DFT results

LuFe$_{2}$O$_{4}$ [R$\bar{3}$m, rhombohedral]
functional: rVV10
volume: 12.4 Å3/atom
measured: volume = 12.34 Å³/atom (diffraction)

Pd2HfGa [Fm-3m]
functional: vdW-DF3-opt2
length of lattice vector a: 6.379 Å

GdIn3 [Pm-3m]
functional: optB86b-vdW
volume: 24.8 Å3/atom

NaCl (sodium chloride)
functional: r2SCAN
volume: 22.2 Å3/atom
measured: volume = 22.42 Å³/atom (295 K, diffraction)

kyawthuite (bismuth antimonate)
functional: r2SCANh
ΔE$_{f}$: -1.50 eV/atom

trippkeite copper(II) metaarsenite
functional: HSEsol
elastic tensor component C$_{33}$: 176 GPa
elastic tensor component C$_{44}$: 17.5 GPa
elastic tensor component C$_{66}$: 24.0 GPa

AlBr$_{3}$ (aluminum bromide) [P2$_{1}$/c, monoclinic]
functional: PBEsol
remark: it relaxed far from the starting structure
volume: 39.3 Å3/atom
measured: volume = 34.16 Å³/atom (293 K, diffraction)

Mn$_{3}$Ta$_{2}$O$_{8}$ [I4$_{1}$/a, tetragonal]
functional: AM05
μ$_{spin}$(Mn): 4.03 μB

gamma(H)-Bi$_{2}$MoO$_{6}$
functional: r2SCAN
static relative permittivity: 29.7

CsSbSe$_{2}$ [P2$_{1}$/c, monoclinic]
functional: B3LYP
calculated minimum direct band gap: 2.40 eV

tetragonal bismuth oxyiodide [P4/nmm, tetragonal]
functional: PBEsol
ΔE$_{f}$: -1.01 eV/atom

chalcopyrite ZnSiP2 [I-42d]
functional: optB88-vdW
elastic tensor component C$_{33}$: 133 GPa
elastic tensor component C$_{44}$: 71.0 GPa
elastic tensor component C$_{66}$: 68.4 GPa

orthorhombic barium hydride
functional: r2SCAN
ΔE$_{f}$: -0.64 eV/atom
measured: formation enthalpy = -40.9 kcal/mol (distorted PbCl2 type)

orthorhombic arsenic pentoxide
functional: vdW-DF-cx
ΔE$_{f}$: -1.17 eV/atom
measured: formation enthalpy = -924.9 kJ/mol, or -1.369 eV/atom (orthorhombic, 298.15 K)

L21 Pd$_{2}$ZrIn
functional: r2SCAN
volume: 17.8 Å3/atom

D024 TiNi$_{3}$
functional: revPBE+D3
ΔE$_{f}$: -0.53 eV/atom
measured: formation enthalpy = -139.3 kJ/mol, or -0.3609 eV/atom (hexagonal, 298 K)